## intermetallic Sc3Co2Pd (P4/mmm, #123)
GGA-PBEsol results
DOS near E_F (about ±0.4 eV): 0.562 states/eV per atom
spin polarization near the Fermi level: 9.46 %
maximum spin magnetic moment on a single atom: 0.545 Bohr magnetons

## InGaS3 (Cmc21), sheet, 1 layer
HSE06+D3(BJ) results
calculated band-gap energy: 3.18 eV
observed: bulk InGaS3 (P61): band gap 2.73 eV (imaging spectroscopic ellipsometry)

## Li3AlGa2O6 (lithium aluminum gallium oxide) (Cm, #8)
GGA-PBEsol results
compression modulus: 88 GPa

## ordered HfSSe0.5Te0.5 (Pm, #6), In at the Hf position (next to 2 S, 2 Se and 2 Te), substituted fraction x = 1/8
r2SCAN+rVV10 results
remark: doubtful: it includes the strain energy of another functional's geometry
substitution energy E_sub: 3.44 eV

## Lu2SnCl2 (lutetium tin chloride) (P-3m1, #164), two-dimensional structure, number of layers: 1
optB88-vdW results
work function: 3.56 eV

## YSc2In2N5 (yttrium scandium indium nitride) (R3m, #160), Si at the N position (next to 3 In and 3 Sc), doped with 5% silicon
r²SCAN results
calculated max. energy gap near E_F: 0.302 eV
calculated gap between the highest occupied and lowest unoccupied levels: 0.000 eV

## intermetallic MgAu4Zn2Al (R-3m, #166)
GGA-PBEsol results
minimum optical phonon frequency ω_min at the Γ point (imaginary modes negative): 40.76 cm⁻¹

## TaW3S3Se5 (Pm, #6), neutral Se antisite on the S site (site 1 of 3), calculated in a cell of 24 atoms
r2SCAN+rVV10 results
DOS near E_F (about ±0.4 eV): 0.272 states/eV per atom

## RbVCl6 (rubidium vanadium chloride) (Imm2, #44)
r²SCAN results
calculated band-gap energy: 1.00 eV

## Sc4CuC2Sb (P-6m2, #187), In at the Sb position, substituted fraction x = 1/4
r²SCAN results
unit cell dimension a: 3.391 angstrom
c: 13.64 angstrom
average distance from the impurity site to the 12 nearest atoms: 3.252 angstrom
relative change in mean atomic volume: 0.555 %

## RaSnF6 (radium tin fluoride) (R-3, #148), (11-20) surface, 3.8 Å thick layer
HISS+SOC results
calculated band-gap energy: 8.82 eV

## Hf3ZrTiSe10 (Cm), sheet, 2 layers
rVV10 results
energy of cleavage: 0.41 J/m^2

## intermetallic Co5NiAl6(100) (P2/m, #10), 12.0 Å thick layer
GGA-PBEsol results
DOS near E_F (about ±0.2 eV): 0.521 states/eV per atom

## Ag3Br2Cl2 (P-1, #2)
GGA-PBEsol results
compression modulus: 29 GPa

## intermetallic Rh4Ni(001) (Immm, #71), 6.6 Å thick layer
r²SCAN results
remark: doubtful
work function: 4.75 eV

## intermetallic Y2Co2IrRh (C2/m, #12)
PBEsol+SOC results
remark: not the ground state
DOS near E_F (about ±0.4 eV): 1.039 states/eV per atom
maximum spin magnetic moment on a single atom: 0.700 Bohr magnetons
maximum on-site orbital magnetic moment (absolute value): 0.073 Bohr magnetons

## GaAl3P4 (Pmm2)
HSE results
calculated max. energy gap near E_F: 2.292 eV
calculated gap between the highest occupied and lowest unoccupied levels: 2.292 eV

## intermetallic Ag3Al(001) (C2/c, #15), 7.0 Å thick layer
r²SCAN results
calculated band-gap energy: 0.00 eV

## NaBa3SrTa3O12 (R-3m)
r²SCAN results
remark: doubtful: the cell and its end members may not have kept one structure
ΔE_mix vs. Im-3m NaBa4Ta3O12 and Im-3m NaSr4Ta3O12: 1.956 meV/atom

## M-type gadolinium tantalate, Re at the Ta position, doped with 25% rhenium
TASK results
total magnetization of the cell: 30 Bohr magnetons
maximum spin magnetic moment on a single atom: 6.761 Bohr magnetons

## ordered GaTe0.5Se0.5 (Pnma, #62), two-dimensional structure, number of layers: 1
TASK results
directionally averaged hole effective mass (harmonic mean): 2.465 m_0

## ScNbO4 (C2/c), (010) surface, 10.5 Å film
WC results
remark: doubtful: the cells may differ in a second way, such as a distortion that only some of them made, so their differences needn't come from the stated change
calculated lowest direct bandgap: 3.386 eV
observed: bulk ScNbO4 (monoclinic wolframite-type, P2/c): band gap 4.8 eV (powder, UV-vis diffuse reflectance)

## intermetallic W7Mo5 (Cmmm, #65)
HSE results
DOS near E_F (about ±0.4 eV): 0.401 states/eV per atom

## ordered W0.25Mo0.75S0.5Te1.5 (Imm2, #44), neutral Te antisite on the Mo site (next to 6 Te), 24 atoms per supercell, pure elements as reference
rVV10 results
E_form: 2.80 eV